Simulation summary

CsK₂BiF₆ (No. 146) (with the lattice vectors of CsRb₂BiF₆) was studied in HISS+SOC, where its theoretical band gap equals 6.29 eV.
Cu₇Ge (No. 225) was studied in GFN1-xTB (tight binding), where its volume equals 14.3 Å³ per atom.
Within PET-OMat-S+D3(BJ) (machine-learned potential), Be₂SnZn₂S₅ (No. 44) is found to have a volume of 18.5 Å³ per atom.
MgHgZnSSe₂ (No. 9) was studied in HSE, where its formation energy equals -0.87 eV per atom.
Within r2SCAN+D3(BJ)-ATM, Au₃NbSe₃Te (No. 160) is found to have a mean electron effective mass of 0.27 electron masses.
Within SOGGA, In₂SnPb (No. 119) (-2% strain applied along the [010] axis) is found to have a density of states within about 0.2 eV of the Fermi level of 0.521 states/eV per atom, an energy relative to the unstrained cell of 0.717 meV/atom and a uniaxial stress, positive in tension of -0.636 GPa.
RbCdBiBr₃Cl₃ (No. 1) was studied in r²SCAN, where its lowest optical phonon at the zone centre (negative if imaginary) equals 28.15 cm⁻¹, its mean electronic relative permittivity equals 3.137 and its long-wavelength refractive index (mean over directions) equals 1.771.
Within r²SCAN, hexagonal hafnium diboride (+2% strain applied along the [11̄00] axis) is found to have a lowest optical phonon at the zone centre (negative if imaginary) of 432.3 cm⁻¹.
Within r²SCAN, AuAlS2 (R-3m) is found to have a lattice constant a of 3.537 Å, a lattice constant c of 21.41 Å, a density of 6.187 g/cm³, a mean distance to the nearest neighbour of 2.325 Å, a shortest distance from Al to its first shell of neighbours of 2.405 Å and a longest distance from Al to its first shell of neighbours of 2.405 Å.
Within mBEEF, SrHfF6 (Fm-3m) is found to have a volume of 21.5 Å³ per atom. When SrHfF6 (P21/c) is measured, the volume is 15.94 Å³/atom (293 K, diffraction).
Ru2RhNi (P2/m) was studied in optB86b-vdW, where its formation energy equals 0.14 eV per atom.
In₅GaAsPSb₄ (No. 8) was studied in GGA-PBEsol, where its longitudinal speed of sound in a polycrystal equals 3.802 km/s, its transverse speed of sound in a polycrystal equals 2.072 km/s and its elastic Debye temperature equals 219.5 K.